Calculated properties

crystal	symmetry	method	result	expt.
ZnSeO3	Pbca, orthorhombic	AM05	lattice parameter a 6.267 Å; lattice constant b 11.884 Å; cell length c 7.469 Å	a = 6.225, b = 11.976, c = 7.188 Å (diffraction, on the paper's own axes)
β-PdH	-	B3LYP	volume per atom 9 Å³/atom	volume 8.52 Å³/atom (diffraction)
Fe2Ge3	P-4c2, tetragonal	r2SCAN meta-GGA	volume per atom 14 Å³/atom	-
Ba2ZnSi2O7	C2/c, monoclinic	B3LYP	ε(0) 10	static permittivity 7 (polycrystal, microwave measurement)
Pb3(B3O7)(NO3)	Pnma, orthorhombic	DFT (PBE)	lattice parameter a 10.696 Å; lattice constant b 8.221 Å; cell length c 11.294 Å	a = 10.348, b = 7.891, c = 11.212 Å (293 K, diffraction, on the paper's own axes)
KI	Fm-3m	HSE06 hybrid DFT	elastic stiffness coefficient c33 25.4 GPa; elastic stiffness coefficient c44 3.9 GPa; elastic stiffness coefficient c66 3.9 GPa	C44 3.64 GPa (ultrasonic pulse technique)
CuHg(SeO3)2	P2_1/c, monoclinic	revTPSS	site-resolved spin magnetic moment of Cu 0.63 μB	-
L12 ZrRh3	-	PBE+D3	formation energy from the elements -0.7 eV atom⁻¹	-
A15 V3Ir	-	LAK	sound velocity, longitudinal 6.42 km/s; transverse sound velocity vt 3.62 km/s; Debye temp. 497 K	Debye temperature 445 K (calorimetric, specific heat)
RbSc(SeO3)2	P6_3mc, hexagonal	revPBE+D3	lattice parameter a 5.668 Å; cell length c 12.192 Å	a = 5.593, c = 12.233 Å (298 K, diffraction)
Zn3As2	P4_2/nmc, tetragonal	r2SCAN0	volume per atom 20 Å³/atom	volume 20.33 Å³/atom (diffraction)
Cs2W3O9(TeO3)	P63	r2SCAN+rVV10	bulk modulus K 64 GPa	-